Calculations on Zn4Fe3 (P63/m, hexagonal) with DFT-r2SCAN yield a crystallographic density Dx of 7.96 g/cm3, a decomposition energy (negative if stable) of 33 meV/atom, a cohesion energy of 2.83 eV/atom and a total DOS at the Fermi energy of 0.35 per eV per atom.
With DFT-r2SCAN, we obtain for B2 PdMg (spin-paired calculation) a crystallographic density Dx of 6.91 g/cm3, a cohesion energy of 3.62 eV/atom and a total DOS at the Fermi energy of 0.399 per eV per atom.
With DFT-r2SCAN, we obtain for Ga2SbP (I-42d, tetragonal) a V/N of 24 Å³ per atom.
With r2SCAN+U, we obtain for V4O9 (Pnma) a V/N of 12 Å³ per atom. In experiments on it, the volume is 11.76 Å³/atom (diffraction).
Calculations on VBi2O5 (C2/c, monoclinic) with r2SCAN+U yield a bulk modulus B0 of 58 GPa.
Calculations on the (111) surface of Hf2Zn3 (Cmcm) with DFT-r2SCAN yield a surface energy γ of 1.8 J m⁻².
With derived from the RPA on the spins' coupling (on r2SCAN+U's orbitals), we obtain for MnAsO4 (P21/c, monoclinic) (remark: too small to rank the orders) an abs(ΔE_RPA) between FM and the lowest-lying non-FM ordering of 2 meV per magnetic atom.
With DFT-r2SCAN, we obtain for CuSr2Si (R3m, rhombohedral) a total magnetic moment per atom of 0.0 μB per atom.
With DFT-HSE06, we obtain for Mn6SbO12 (P-1) a ΔHf of -1.7 eV/atom.
With DFT-r2SCAN, we obtain for BeIr2Ho2 (C2/c, monoclinic) (remark: 4f moments left out) a total magnetic moment per atom of 0.0 μB per atom.
With DFT-HSE06, we obtain for SnPbCa2Te4 (P4/mmm, tetragonal) a total magnetic moment per atom of 0.0 μB per atom.
With the RPA on a reaction (on r2SCAN's orbitals), we obtain for SnNi2Sc2 (Cmmm, orthorhombic) (reaction: uptake_H2) an energy released by reactive uptake of H2 in the random-phase approximation of 1.60 eV per molecule.
With DFT-r2SCAN, we obtain for A-site-ordered perovskite Mn4Cu3BiO12 a ΔHf of -1.6 eV/atom.
Calculations on MoScSi (10-11) (P-62m, hexagonal) with DFT-r2SCAN yield a surface energy γ of 2.0 J m⁻².
Calculations on SrLi2Br4 (C2/m, monoclinic) with r2SCAN+rVV10 yield a ΔHf of -2.0 eV/atom.
With GW (G0W0 from HSE06), we obtain for rocksalt BaO a calculated bandgap of 4.3 eV. Measurements on it find a band gap of 3.95 eV.